1. SnSiC2 (space group P3m1): LDA polycrystalline shear wave velocity 4.902 km s⁻¹, θD from the mean sound velocity 692.4 K
2. rock-salt CsBr (space group Fm-3m): WC polycrystalline shear wave velocity 1.313 km s⁻¹, θD from the mean sound velocity 121.6 K; vs observed: CsBr (CsCl structure, Pm-3m): transverse speed of sound 1.393 km/s (polycrystal, derived from elastic constants and density, VRH average); CsBr (Pm-3m): Debye temperature 125 K (from measurements near half the Debye temperature)
3. Cu (space group Fm-3m): PBEsol polycrystalline shear wave velocity 2.525 km s⁻¹, θD from the mean sound velocity 374.7 K; vs observed: transverse speed of sound 2.26 km/s (polycrystal, 293 K), Debye temperature 343 K (compiled low-temperature limit)
4. AuGaPAs (space group Pmm2): PBEsol polycrystalline shear wave velocity 1.747 km s⁻¹, θD from the mean sound velocity 211.0 K